| Crystal | Space group | System | Method | Result | lab value |
|---|---|---|---|---|---|
| K2Li(NH2)3 | No. 84 | - | r2SCAN | maximum phonon frequency 3457 cm-1; average phonon frequency 906 cm-1; first-moment Debye temperature 1738 K; largest frequency gap in the phonon band structure 1788 cm-1; energy of zero-point lattice vibrations 168.5 meV atom⁻¹; constant-volume specific heat capacity at 298 K 1.42 J g⁻¹ K⁻¹ | - |
| Ba2OBr2 | Ibam | electrons | HSE06 + spin-orbit coupling | (PF/τ)_max (300 K, abs(S) ≥ 100 μV/K) 3.3 ×10¹⁰ W/(m K² s); (PF/τ)_max (600 K, abs(S) ≥ 100 μV/K) 12 ×10¹⁰ W/(m K² s) | - |
| calcium scandium oxide | No. 227 | - | r2SCAN | volume per atom 13.3 Å³/atom | CaSc2O4 (Pnma): volume 11.80 Å³/atom (diffraction) |
| InAlO3 | P63/mmc | at 300 K | r2SCAN | cubic anharmonic force as a percentage of the harmonic force at classical thermal displacements 14; 100 × τ_4ph⁻¹/τ_total⁻¹ for heat-carrying modes 3; percentage contribution of tunneling to thermal conductivity 1 | - |